Simulation summary

Zr$_{2}$HfN$_{3}$ (space group P$\bar{3}$m1, trigonal) | PBEsol | density of states within about 0.4 eV of the Fermi level: 0.298 states/eV per atom
Al$_{9}$NiTaTi (space group Fmm2, orthorhombic), on the lattice of TiTaNbAl9 | PBE | density of states within about 0.4 eV of the Fermi level: 0.507 states/eV per atom
ordered VW$_{0.5}$Mo$_{0.5}$Se$_{4}$ (space group P$\bar{6}$m2, hexagonal), on the lattice of V2WMoS8 | PBE | magnetic moment: 0.11 μB per atom
A15 V3Si (space group Pm-3n) | PET-MAD-S 1.6 (machine-learned potential) | volume: 12.8 Å³ per atom; vs measured: volume = 13.15 Å³/atom (diffraction)
FeAlO2Cl2, sheet | revPBE (remark: not the ground state) | magnetic moment: 0.80 μB per atom
V$_{2}$AgF$_{7}$ (space group C2/c, monoclinic) | PBE+U | lattice constant a: 19.86 Å | lattice constant b: 5.179 Å | lattice constant c: 5.585 Å | β of the conventional cell: 94.90 °
LiAlNb2O6 (space group Pmm2) | LAK | density of states within about 0.2 eV of the Fermi level: 0.298 states/eV per atom
Ag$_{3}$LiPt$_{2}$H$_{4}$ (space group C2, monoclinic) | revPBE | calculated band gap: 0.00 eV
TaFeSe$_{4}$, two-dimensional crystal, +3.6% uniaxial strain along a shortest lattice vector | PBE | lowest optical phonon at the zone centre (negative if imaginary): 103.1 cm⁻¹
Ba$_{2}$AsTaO$_{6}$ (space group Fm$\bar{3}$m, cubic) | LDA | volume: 13.7 Å³ per atom
TiNb3O8 (space group Immm), at 8 GPa | PBEsol | calculated band gap: 0.00 eV
ZrSSe, sheet | HSE06@PBE | calculated band gap: 1.72 eV
Ti2Mo2SeTe7 (space group P3m1), -0.8% biaxial strain in the (0001) plane | LDA | volume: 24.1 Å³ per atom
Fe (space group I4/mmm, tetragonal), -1.6% uniaxial strain along [100] | PBE | magnetic moment: 0.00 μB per atom; vs measured: Fe (bct, I4/mmm): saturation moment per atom = 2.2 μB (40 K, 0.8 nm film on MgO(001), Au capped, polarised neutron reflection)
delta′-NbN (space group P63/mmc), -3% biaxial strain in the (10-10) plane | PBEsol | volume: 10.0 Å³ per atom; vs measured: unstrained NbN (P63/mmc): volume = 10.55 Å³/atom (diffraction)
Sr2LaRuO6 (space group R-3) | PBEsol (remark: not the ground state; doubtful: the gap is so narrow that the bands may be inverted) | hole mass (harmonic mean over directions): 3.552 m_e
PbSnO3 (space group Amm2) | PBE | volume: 14.4 Å³ per atom; vs measured: PbSnO3 (Fd-3m): volume = 15.39 Å³/atom (diffraction)
ordered Cd$_{0.5}$Zn$_{0.5}$S$_{0.5}$Se$_{0.5}$ (space group P3m1, trigonal), +2.4% biaxial strain in the (0001) plane | SevenNet-0 (machine-learned potential) | lowest optical phonon at the zone centre (negative if imaginary): 50.05 cm⁻¹
NiZrSi$_{2}$ (space group Pmn2$_{1}$, orthorhombic) | MACE-MPA-0 (machine-learned potential) | shear modulus (Hill average): 67.00 GPa | Young's modulus (Hill average): 174.8 GPa
BiCuPCl (space group Pmn2$_{1}$, orthorhombic) | revPBE+D3(BJ) (remark: doubtful: it includes the strain energy of another functional's geometry) | formation energy: -0.17 eV per atom
Al$_{2}$Pt$_{4}$RuMn (space group R$\bar{3}$m, rhombohedral) | r2SCAN | density of states within about 0.2 eV of the Fermi level: 0.692 states/eV per atom | spin polarisation near the Fermi level: -14.39 % | largest spin moment on one atom: 3.897 μB
ZnSiN$_{2}$ (space group P3m1, trigonal), at 5 GPa | PBE | calculated smallest direct gap: 0.965 eV
SrCeH6 (space group R-3m), +1.12% shear strain between [0001] and [1-100] | MACE-MPA-0 (machine-learned potential) | energy relative to the unstrained cell: 0.186 meV/atom | shear stress: 0.514 GPa
ordered Ta$_{0.5}$Nb$_{0.5}$Si$_{0.75}$Ge$_{0.25}$ (space group Pm, monoclinic) | TPSS | density of states within about 0.2 eV of the Fermi level: 0.393 states/eV per atom
W | r2SCAN | density of states within about 0.2 eV of the Fermi level: 0.391 states/eV per atom | mean Fermi velocity: 8.649 10⁵ m/s | shear modulus (Hill average): 158.4 GPa | Young's modulus (Hill average): 410.0 GPa | elastic constant C11: 569.2 GPa | elastic constant C12: 213.0 GPa; vs measured: shear modulus = 160.6 GPa (293 K), Young's modulus = 405 GPa (293 K), C11 = 501 GPa (cubic, single crystal, 293 K), C12 = 198 GPa (bcc, single crystal, 298 K)
Pd$_{2}$NI (space group P4$_{2}$, tetragonal) | PBE | density: 6.710 g/cm³ | mean distance to the nearest neighbour: 2.097 Å | lattice constant a: 7.473 Å | lattice constant c: 6.271 Å | mean distance from the I site to its 2 nearest neighbours: 2.712 Å
HfSSe (space group P3m1, trigonal), +1.5% shear strain between [0001] and [1-100] | GW (G₀W₀@LDA) | calculated band gap: 1.10 eV
FeSi-type RuSi (space group P2$_{1}$3, cubic) | PET-OMat-S (machine-learned potential) (remark: without LO-TO splitting) | highest zone-center phonon: 430 cm⁻¹
MoZrS$_{4}$ (space group P$\bar{6}$m2, hexagonal), +1% biaxial strain in the (0001) plane | vdW-DF2 (remark: doubtful) | density of states within about 0.2 eV of the Fermi level: 0.134 states/eV per atom
C$_{3}$Si (space group P$\bar{4}$m2, tetragonal) | PBEsol | lowest optical phonon at the zone centre (negative if imaginary): 469.9 cm⁻¹ | mean electronic relative permittivity: 7.202
CrCoCuPb (space group F-43m) | PBEsol | magnetic moment: 0.76 μB per atom
ordered Mg$_{0.2}$Zn$_{0.8}$O (space group Imm2, orthorhombic), +1.2% uniaxial strain along [010] | PBEsol | calculated smallest direct gap: 0.994 eV; vs measured: Mg0.2Zn0.8O (alloy, Fm-3m): smallest direct gap = 4.73 eV (film, abstract says band gap)